First-principles data

When a neutral vacancy on the O sublattice (V_O) in GaCrO3 [C2/c, #15] is calculated with r²SCAN+U, the total magnetic moment change ΔM upon vacancy formation is 0.00 Bohr magnetons.
When Ir2Ga5 [C2/c] is calculated with r2SCAN, the heat of formation is -0.43 eV atom⁻¹.
When HfTaAs [Pnma, #62] (compare: mixture) is calculated with LDA against the same mixture relaxed again, the ΔE_LDA vs. competing-phase mixture is -66 meV atom⁻¹.
When rock-salt CaTe [Fm-3m, #225] is calculated with the study of doping limits (r²SCAN, against HSE06's band edges), the n-type doping limit below the CBM is -1.08 eV, the p-type doping limit above the VBM is -0.53 eV and the lower of the n-type and p-type doping limits is -1.08 eV.
When Tm2Si2O7 [C2/m] is calculated with r2SCAN, the atomic volume is 12.6 Å3/atom. As measured, it has a volume of 12.69 Å³/atom (293 K, diffraction).
We ran r2SCAN on AcPtAl [P2_13, #198] and found that its modulus of rigidity is 26 GPa and its modulus of elasticity in tension is 70 GPa.
We ran r2SCAN on Y2Se3 [Fddd, #70] and found that its modulus of rigidity is 28 GPa and its modulus of elasticity in tension is 70 GPa.
We ran r²SCAN+rVV10 on AgZn3InS5 [P1] and found that its atomic volume is 21.3 Å3/atom.
When NbMnGe [P-62m, #189] is calculated with r2SCAN, the heat of formation is -0.44 eV atom⁻¹.
When Zn3Mo2O9 [P21/m] (element: O, temperature: 1000, vacancies: 2) is calculated with PET-MAD, by classical dynamics, the log10 of the O tracer diffusion coefficient (or its upper bound) at 1000 K with 2% O vacancies, from MD with a universal interatomic potential is -7.56 cm²/s, the log₁₀ O-ion conductivity (or upper bound) at 1000 K with 2% O vacancies from MD with a universal interatomic potential is -2.06 S/cm and the Ea for O diffusion (2% O-site vacancies, uMLIP-MD) is 0.04 eV.
We ran r²SCAN with the RPA's correction on a neutral vacancy on the Sn sublattice (V_Sn) in L12 Pt3Sn and found that its V_Sn formation energy (RPA-corrected) is 3.01 eV.
We ran r2SCAN on Sr2NiO3F [I4mm, #107] (remark: the magnetic order is undecided) and found that its max. atomic moment is 0.87 Bohr magnetons, its spontaneous magnetization is 0.13 T, its modulus of the electron spin polarization P(EF) is 100 % and its FM stabilisation energy against the most favourable competing order is 0.0 meV per magnetic atom.
We ran r2SCAN on a (10-1)-oriented surface of Ba4Ag3In [Pm, #6] (remark: on the second side of (10−1), N next to Ba, H to Ag and Ba) and found that its activation barrier Ea for dissociative adsorption of NH3(g) calculated with the r2SCAN functional is 0.17 eV, its NH3 dissociation barrier relative to the adsorbed molecule at the r2SCAN level is 0.82 eV, its TS energy for NH3 bond scission calculated with the r2SCAN meta-GGA is 0.166 eV and its dissociative chemisorption energy of NH3 with fragments on neighbouring sites at the r²SCAN level is -1.48 eV.
When Ag2CdGeTe3Se [Cm, #8] is calculated with r²SCAN+rVV10, the magnetization M is 0.00 μB/atom.
When the (201) surface of L10 MnIr [P4/mmm] is calculated with r2SCAN, the workfunction is 4.54 eV.
When a neutral vacancy on the O sublattice (V_O) in α-MnMoO4 [C2/m, #12] (O-rich) is calculated with r²SCAN+U, the defect formation energy is 4.24 eV.
When Ca3ZnO [Pm-3m, #221] is calculated with r²SCAN+rVV10, harmonic, the r2SCAN frequency of the lowest optical mode at Γ (negative values denote imaginary frequencies) is 104 cm^-1, the ω_max(Γ) (r2SCAN, no LO-TO splitting) is 294 cm^-1, the lowest wavenumber of the cell-doubling phonons calculated with r2SCAN (negative if imaginary) is -39 cm^-1, the frequency of the most unstable phonon mode from r2SCAN (negative, or 0 if all modes are stable) is -39 cm^-1, the upper limit of the r2SCAN phonon spectrum is 350 cm^-1 and the frequency of the octahedral tilting phonon from r2SCAN (imaginary values given as negative) is -39 cm^-1.
When the (116) surface of Hf2Zn [I4/mmm] is calculated with r2SCAN, the surface energy per unit area is 2.08 J m-2.
We ran r2SCAN on Ag2HgGeS4 [Pna2_1, #33] and found that its atomic volume is 23.2 Å3/atom.
We ran r2SCAN on CaPtAl [Pnma, #62] and found that its ρ is 7.31 g cm⁻³, its energy above the lowest-energy combination of other phases is -17 meV atom⁻¹, its cohesive energy is 4.82 eV atom⁻¹ and its Fermi-level density of states is 0.42 per eV per atom.
We ran r2SCAN on a (11-20)-oriented surface of LiPd [P-6m2, #187] and found that its surface energy per unit area is 1.23 J m-2.
When the (010) surface of Ti3MoIr2 [Cmmm] (sites: 1) is calculated with RPA, on RPBE's structures, the ΔE_H* (RPA) is -0.84 eV.
We ran HSE06 on Er2GeO5 [C2/c, #15] (remark: without LO-TO splitting) and found that its ω_max(Γ) is 837 cm^-1.
We ran r²SCAN+rVV10 on AgCdGaTe3 [Cc, #9] and found that its computed E_gap is 0.66 eV.
We ran r2SCAN on Nb10C7 [C2/m, #12] and found that its modulus of rigidity is 138 GPa and its modulus of elasticity in tension is 346 GPa.
We ran r2SCAN on Ti3V2N3 [I4/mmm] and found that its heat of formation is -1.50 eV atom⁻¹.
We ran r2SCAN on a (211)-oriented surface of pyrochlore Tb2Sn2O7 (remark: may be polar) and found that its surface energy per unit area is 2.02 J m-2.
When MgSb2Se4 [C2/m, #12] is calculated with r²SCAN+rVV10, the heat of formation is -0.63 eV atom⁻¹.
When CaCo4O8 [C2/m] is calculated with r²SCAN+U, the bulk modulus K is 106 GPa.
We ran r²SCAN+rVV10 on a (001)-oriented surface of Na2Sb3Te6 [C2/m, #12] and found that its workfunction is 3.02 eV.
When Sb on Ge's site in GaGeO3 [P-31m] is calculated with the study of a defect (r²SCAN, along one configuration coordinate), the full width at half maximum of the defect emission at 300 K is 0.74 eV and the defect electron-phonon coupling strength (Huang-Rhys S) is 22.3.
When BaIr3Ge2 [P6/mmm, #191] is calculated with r²SCAN, from the Fermi surface, the direction-averaged plasma frequency is 5.06 eV.